Neutral Li at an interstitial site (Li_{i}) in HfO4Sn [No. 65] (24-atom supercell) was studied in GGA-PBE, where its largest shift of a host atom equals 0.131 Å.
Within PBE+D3(BJ), substitutional Se on the Te site (Se_{Te}) (site 3 of 3) in tsumoite (bismuth monotelluride) (16.7% Se substitution) is found to have a lattice constant a of 4.388 Å, a lattice constant c of 23.65 Å, a mean distance from the doped site to its 6 nearest neighbours of 3.093 Å and a change in volume per atom of -2.422 %.
Within GGA-PBE, ordered GaP0.5Sb0.5 [No. 156] is found to have a density of states within about 0.4 eV of the Fermi level of 0.077 states/eV per atom.
an ordered In0.5Ga0.5As0.5Sb0.5(010) slab [No. 25] (t_film = 6.6 Å) was studied in GGA-PBE, where its mean distance to the nearest neighbour equals 2.655 Å, its distance between the film's outermost nuclei equals 5.021 Å and its shortest distance between two atoms equals 2.499 Å.
Within PW91, a neutral Sc monovacancy (V_{Sc}) (next to 1 C, 3 Cl and 2 O) in a sheet of CCl4OSc4 (20-atom supercell, referenced to the pure elements) (remark: doubtful: it includes the strain energy of another functional's geometry) is found to have a formation energy of 2.61 eV.
an antimony tritelluride(010) slab [No. 71] (t_film = 9.4 Å) was studied in GGA-PBEsol, where its mean distance to the nearest neighbour equals 2.995 Å, its distance between the film's outermost nuclei equals 6.073 Å and its shortest distance between two atoms equals 2.942 Å.
The (100) surface of BaMnCoAs2 [I-4m2] (8.0 Å film) was studied in GGA-PBE (remark: doubtful), where its mean distance to the nearest neighbour equals 2.533 Å, its distance between the film's outermost nuclei equals 6.544 Å and its shortest distance between two atoms equals 2.282 Å.
Sb substituting for Sn in SnSi3 [P-4m2] (1 in 8) was studied in r²SCAN, where its substitution energy equals 0.66 eV.
ordered Cd0.5Hg0.5Se0.5Te0.5 [No. 156] was studied in GGA-PBE, where its formation energy equals -0.33 eV/atom.
Within rev-vdW-DF2, a two-dimensional structure of ordered W0.5Mo0.5SSe [No. 6] (1-layer slab) (remark: doubtful) is found to have an electron affinity of 4.48 eV.
ordered Si1.5Ge1.5N4 [No. 166] was studied in GGA-PBE, where its hole mass (harmonic mean over directions) equals 0.652 m_e, its shear modulus (Hill average) equals 200.8 GPa, its Young's modulus (Hill average) equals 476.7 GPa, its highest zone-centre vibration of the computed cell equals 855.0 cm⁻¹ and its energy of mixing from Ge3N4 and Si3N4 in the Fd-3m structure equals 80.09 meV/atom.
an ordered SnS0.5Se0.5(11-20) slab [No. 166] (t_film = 6.2 Å) was studied in GGA-PBE, where its surface energy equals 0.49 J/m2.
Within GGA-PBEsol, wurtzite zinc telluride [No. 186] is found to have a formation energy of -0.40 eV/atom. When ZnTe (zincblende, F-43m) is measured, the formation enthalpy is -119.2 kJ/mol (298 K).
A neutral O interstitial (O_{i}) in α-quartz silicon dioxide [No. 154] (27-atom supercell, O-rich conditions) was studied in PBE+D3 (remark: doubtful: it includes the strain energy of another functional's geometry), where its formation energy equals 2.34 eV.
Within BLYP, rutile vanadium(IV) oxide [No. 136] (remark: doubtful) is found to have a density of states within about 0.2 eV of the Fermi level of 0.868 states/eV per atom.
Substitutional Pb on the Ga site (Pb_{Ga}) in ordered In0.25Ga0.25Al0.5N [No. 111] (1 of 4 replaced) was studied in GGA-PBEsol, where its substitution energy equals 3.70 eV.
Within HSE, a β-cuprous mercuric iodide(101) slab [No. 121] (t_film = 11.1 Å) is found to have a calculated band gap of 2.05 eV. Measurements on Cu2HgI4 (I-42m) find a band gap of 1.96 eV (film, optical measurement).
Within HSE06@PBE, a magnesia(110) slab [No. 225] (t_film = 9.0 Å) is found to have a calculated band gap of 3.62 eV. As measured, bulk MgO (magnesia, Fm-3m) has a band gap of 7.8 eV.
a rock-salt indium(III) phosphide(001) slab [No. 225] (t_film = 16.4 Å) was studied in LDA (VWN), where its density of states within about 0.2 eV of the Fermi level equals 0.585 states/eV per atom.
a Ge2SeSnTe2(010) slab [No. 8] (t_film = 10.4 Å) was studied in GGA-PBEsol, where its electron affinity equals 4.20 eV.
A thin film exposing the (010) face of ruthenium ditelluride (≈13 Å thick, Te → Se substitution at the outermost Te sites) was studied in HSE, where its ionization potential equals 5.32 eV.
Neutral antisite Te on the In sublattice (Te_{In}) (site 2 of 8) in ordered InTe0.125S0.125Se0.75 [No. 156] (48-atom supercell) was studied in r²SCAN+D3(BJ), where its mean outward shift of the defect site's first shell of neighbours equals 0.209 Å and its largest shift of a host atom equals 0.380 Å.
WC-type niobium mononitride was studied in r²SCAN, where its lattice constant a equals 2.953 Å and its lattice constant c equals 2.876 Å. As measured, NbN (P-6m2) has a = 2.95 Å (WC type, Nb-rich limit of homogeneity range).
an anti-CdI2-type ditantalum carbide(10-10) slab (t_film = 5.4 Å) was studied in rev-vdW-DF2 (remark: doubtful: it includes the strain energy of another functional's geometry), where its surface energy equals 3.92 J/m2.
Within PBE+D3(BJ), a neutral W interstitial (W_{i}) in NbS4W [No. 187] (24-atom supercell, referenced to the pure elements) is found to have a formation energy of 1.94 eV.
Within rSCAN, substitutional Br on the S site (Br_{S}) (8-fold site) in Cu4KS3 [No. 123] (1 of 12 replaced) (remark: doubtful: it includes the strain energy of another functional's geometry) is found to have a substitution energy of -0.03 eV.
Within LDA, rock-salt MnO [Fm-3m] (remark: not the ground state) is found to have a calculated band gap of 0.00 eV. When it is measured, the band gap is 3.7 eV.
Within GGA-PBEsol, a neutral Ge monovacancy (V_{Ge}) (site 5 of 5) in ordered Ge2.5Si0.5N4 [No. 6] (28-atom supercell, referenced to the pure elements) is found to have a formation energy of 9.35 eV.
Within PW91, Ba2NbRuO6 [Fm-3m] is found to have a density of states within about 0.4 eV of the Fermi level of 0.317 states/eV per atom, a spin polarisation near the Fermi level of -53.02 % and a largest spin moment on one atom of 0.743 μB.
an ordered Na0.5Li0.5O2(110) slab [No. 10] (t_film = 10.2 Å) was studied in PBE+D3(BJ), where its work function equals 4.78 eV.
ordered Mg0.5Zn0.5Cl2 [No. 12] was studied in PET-OMAD-S+D3(BJ) (machine-learned potential), where its volume equals 20.4 Å³/atom.
Within MEAM (force field), a CoFe(100) slab [No. 12] (t_film = 12.7 Å) is found to have a surface energy of 2.42 J/m2.